[GFN1-xTB (tight binding)] tetragonal AlB₄N₅ (I4̄), -3% uniaxial strain along [001]: volume per atom = 7 Å^3/atom
[PET-OMAD-S (machine-learned potential)] Ti3Pt (Pm-3n): volume per atom = 15 Å^3/atom [experiment: volume 15.91 Å³/atom (diffraction)]
[SevenNet-l3i5+D3(BJ) (machine-learned potential)] monoclinic CsGdSSe (P2/m): volume per atom = 31 Å^3/atom
[r²SCAN] rhombohedral O₂SrZn (R3̄m), +2% biaxial strain in the (10-10) plane: volume per atom = 19 Å^3/atom [experiment: unstrained O2SrZn (Pnma): volume 13.90 Å³/atom (diffraction)]
[PET-MAD-S 1.6 (machine-learned potential)] tetragonal Cl₈F₄K₃Na (I4/mmm): volume per atom = 23 Å^3/atom
[r2SCAN+rVV10] monoclinic Br₂CrI (C2), spins alternating (100) planes: volume per atom = 30 Å^3/atom
[GGA-PBEsol] tetragonal Li₂MgS₄Si (I4̄), -2% biaxial strain in the (001) plane: volume per atom = 20 Å^3/atom
[r²SCAN] Cr6SnSi (P-3): volume per atom = 12 Å^3/atom
[SevenNet-0 (machine-learned potential)] monoclinic Fe₂PdPt₆ (C2/m): volume per atom = 15 Å^3/atom
[OFR2] orthorhombic CoNi₄PtW₆ (Amm2): volume per atom = 13 Å^3/atom
[BLYP] tetragonal Ba₂FeO₆Sc (P4/mmm), spins parallel: volume per atom = 14 Å^3/atom
[HSE] monoclinic La₂LiNbO₆ (P2₁/c), -1.2% biaxial strain in the (001) plane: volume per atom = 13 Å^3/atom
[TM] tetragonal AlAsPTl (I4₁md): volume per atom = 20 Å^3/atom
[MACE-MPA-0 (machine-learned potential)] HfTi5Sn4 (P4/m), +1.5% biaxial strain in the (001) plane: volume per atom = 20 Å^3/atom
[r²SCAN] orthorhombic BiPSr₂Zn (Cmc2₁), at 2 GPa: volume per atom = 28 Å^3/atom
[GFN1-xTB (tight binding)] hexagonal NiRu₉ (P6̄m2): volume per atom = 14 Å^3/atom